Benchmark for C9H8BrIOSe (P21)

Volume: calculated: r2SCAN+rVV10 13 Å³/atom | expt.: 13.95 Å³/atom (293 K, diffraction)